Simulation summary

Crystal & Symmetry & Case & Method & Remark & Result & experiment \\
\hline
CsNaCdSe2 & I-4m2 & - & DFT (PBEsol) & - & energy of formation -0.95 eV per atom & - \\
Ag$_{8}$F$_{6}$S & R$\bar{3}$, rhombohedral & - & DFT-LDA & doubtful: it includes the strain energy of another functional's geometry & energy of formation -0.84 eV per atom & - \\
CrFe2ScN & P4/mmm & on the lattice of MoFe2ScN & TM & - & density of states within about 0.4 eV of the Fermi level 0.733 states/eV per atom; spin polarisation near the Fermi level -10.24 %; largest spin moment on one atom 1.878 μB & - \\
MgAg2SiTe4 & I-42m & -2% biaxial strain in the (100) plane & SG4 & - & theoretical band gap 0.53 eV & - \\
Sr2Ag2SiGe & P4mm & - & hybrid DFT (HSE06) & doubtful: it includes the strain energy of another functional's geometry & energy of formation -0.29 eV per atom & - \\
MgZrFe4 & F-43m & - & PBEsol+SOC & - & theoretical band gap 0.00 eV & - \\
CaLaIr & P3m1 & - & DFT (r2SCAN) & - & density of states within about 0.2 eV of the Fermi level 0.444 states/eV per atom; mean Fermi velocity 3.238 10⁵ m/s; Drude plasma energy (mean over directions) 2.142 eV; Drude plasma energy (along c) 2.284 eV; resistivity times mean free path, ρλ (mean over directions) 41.88 10⁻¹⁶ Ω m²; resistivity times mean free path, ρλ (along c) 32.43 10⁻¹⁶ Ω m² & - \\
silver gallium oxide (AgGaO$_{2}$) & I$\bar{4}$2d, tetragonal & +1.2% strain applied along the [110] axis & vdW-DF-cx & doubtful: the gap is so narrow that the bands may be crossed or inverted & theoretical smallest direct gap 0.147 eV & unstrained AgGaO2 (Pna21): band gap = 2.2 eV (powder) \\